Calculated properties

1. K2GeSe3 (space group P-1): r²SCAN mean atomic volume 31.9 Å³/atom
2. In₂SnO₅ (space group Cmcm, #63): HSE06 mean atomic volume 14.1 Å³/atom
3. Zr₆ON₂ (space group Pnnm, #58): r²SCAN mean atomic volume 16.1 Å³/atom
4. rock-salt hafnium nitride (space group Fm-3m, #225), spin-restricted: r²SCAN+rVV10 mean atomic volume 11.5 Å³/atom [measured: HfN (Fm-3m): volume = 11.53 Å³/atom (diffraction)]
5. lutetium hafnate pyrochlore: r²SCAN mean atomic volume 12.7 Å³/atom
6. ZrTaNi₆ (space group Pmma, #51): r²SCAN mean atomic volume 12.4 Å³/atom
7. ordered Hf₀.₅Zr₁₃.₅Te₁₃ (space group Amm2, #38): r²SCAN mean atomic volume 24.3 Å³/atom
8. orthorhombic perovskite neodymium indate: r²SCAN mean atomic volume 13.7 Å³/atom
9. Ho₂C₂Se (space group C2/c, #15): r²SCAN mean atomic volume 17.8 Å³/atom
10. PbSn₂As₂ (space group R-3m, #166): r²SCAN+rVV10 mean atomic volume 26.3 Å³/atom
11. SrCu₄As₂ (space group R-3m, #166): r²SCAN mean atomic volume 16.8 Å³/atom [measured: volume = 17.08 Å³/atom (diffraction)]
12. Hf₂SnN MAX phase (space group P6₃/mmc, #194): r²SCANh mean atomic volume 16.6 Å³/atom
13. HoMnO3 (space group Pnma): r²SCAN+rVV10 mean atomic volume 11.1 Å³/atom [measured: HoMnO3 (P63cm): volume = 12.43 Å³/atom (diffraction)]
14. Hf₅N₂ (space group C2/c, #15): PBEsol mean atomic volume 16.1 Å³/atom
15. CdIn₄Sb₄S (space group R3m, #160): r²SCAN+rVV10 mean atomic volume 32.9 Å³/atom
16. Sc₂HfS₄ (space group C2/m, #12): r²SCAN+rVV10 mean atomic volume 19.4 Å³/atom